{"compound": "RuNiAl2", "space_group": "P4/mmm", "system": "(110) surface, 4.2 Å film", "method": "PET-OMat-S (machine-learned potential)", "surface energy [J/m²]": 1.96}
{"compound": "Cu4Pt", "space_group": "R-3m, no. 166", "method": "MEAM (force field)", "volume [Å³ per atom]": 12.7}
{"compound": "(11-20)-oriented C2PtRb2 surface", "space_group": "P-3m1, no. 164", "system": "5.5 Å thick layer", "method": "HSE06@PBE", "ionization potential [eV]": 1.84}
{"compound": "MnBiSbTe4", "space_group": "R3m", "system": "sheet, 2 layers", "method": "PBE+D3(BJ)", "ionization potential [eV]": 4.38}
{"compound": "rhombohedral tungsten disulfide", "system": "2D form, number of layers: 1", "method": "rev-vdW-DF2", "cleavage energy [J/m²]": 0.39}
{"compound": "In3Te4", "space_group": "R-3m", "method": "PBE+D3(BJ)", "density of states within about 0.2 eV of the Fermi level [states/eV per atom]": 0.239}
{"compound": "GaN4ScY2", "space_group": "R3m, no. 160", "system": "neutral Y vacancy (V_Y) (site 1 of 2), 32 atoms per supercell", "method": "GGA-PBEsol", "mean outward shift of the defect site's first shell of neighbours [Å]": 0.146, "largest shift of a host atom [Å]": 0.155}
{"compound": "(100)-oriented Mg5O6Zn surface", "space_group": "C2/m, no. 12", "system": "12.7 Å thick layer", "method": "GGA-PBEsol", "electron affinity [eV]": 1.88}
{"compound": "WVS3Se", "space_group": "P3m1", "method": "HSE06 hybrid DFT", "largest spin moment on one atom [μB]": 1.043}
{"compound": "FeB-type TiSi", "space_group": "Pnma", "experimental value": "a = 6.55, b = 3.64, c = 4.99 Å (published cell of synthetic TiSi, on the paper's own axes), density 4.34 g/cm³ (FeB type)", "method": "DFT-LDA", "lattice constant a [Å]": 6.407, "lattice constant b [Å]": 3.597, "lattice constant c [Å]": 4.931, "density [g/cm³]": 4.438, "mean distance to the nearest neighbour [Å]": 2.453, "shortest distance between two atoms [Å]": 2.380}
{"compound": "AlAs (aluminum arsenide)", "system": "P on the As site (P_As), sublattice concentration 1/16", "method": "GGA-PBE", "substitution energy [eV]": -0.25}
{"compound": "AlInPAs", "space_group": "Pm", "method": "GGA-PBE", "density [g/cm³]": 4.139, "mean distance to the nearest neighbour [Å]": 2.471, "lattice constant a [Å]": 7.149, "lattice constant b [Å]": 4.124, "lattice constant c [Å]": 7.154, "β of the conventional cell [°]": 109.6}
{"compound": "L10 CuPd", "experimental value": "CuPd (Pm-3m): volume 13.34 Å³/atom (diffraction)", "method": "GGA-PBE", "volume [Å³ per atom]": 13.7}
{"compound": "(100)-oriented Co2Ru surface", "space_group": "C2/m, no. 12", "system": "9.0 Å thick layer", "method": "GGA-PBEsol", "net moment [μB per atom]": 0.94}
{"compound": "CoFeLi2P2", "space_group": "P-4m2, no. 115", "system": "Ni on the Li site (Ni_Li), sublattice concentration 1/8", "method": "DFT-LDA", "density of states within about 0.4 eV of the Fermi level [states/eV per atom]": 0.313}
{"compound": "InGaAs2", "space_group": "Cm", "method": "PET-MAD-S 1.6 (machine-learned potential)", "volume [Å³ per atom]": 25.7}
{"compound": "zinc-blende indium nitride", "experimental value": "InN (wurtzite, P63mc): bulk modulus 144 GPa (X-ray diffraction)", "method": "optB88-vdW", "bulk modulus [GPa]": 110}
{"compound": "(100)-oriented PbSe2Sn surface", "space_group": "P4/nmm, no. 129", "system": "6.5 Å thick layer", "method": "GGA-PBEsol", "remark": "doubtful: it includes the strain energy of another functional's geometry", "surface energy [J/m²]": 0.54}
{"compound": "WMoO6", "space_group": "Pmn21", "method": "HSE06@PBE", "calculated band gap [eV]": 2.84}
{"compound": "(11-20)-oriented F2LuSe2Y surface", "space_group": "R-3m, no. 166", "system": "4.0 Å thick layer", "method": "GGA-PBE", "ionization potential [eV]": 6.29}
{"compound": "TiTe2", "system": "Sb substituting for Ti in a sheet, 25% Sb", "method": "GGA-PBEsol", "density of states within about 0.4 eV of the Fermi level [states/eV per atom]": 0.476}
{"compound": "(001)-oriented rock-salt germanium carbide surface", "system": "19.5 Å thick layer", "method": "WC", "remark": "doubtful: it includes the strain energy of another functional's geometry", "surface energy [J/m²]": 0.86}
{"compound": "CaV2As2", "space_group": "P-3m1", "method": "PET-OMat-S (machine-learned potential)", "volume [Å³ per atom]": 19.7}
{"compound": "In2SSe", "space_group": "C2/m, no. 12", "system": "2D form, 2L", "method": "DFT-LDA", "ionization potential [eV]": 5.82}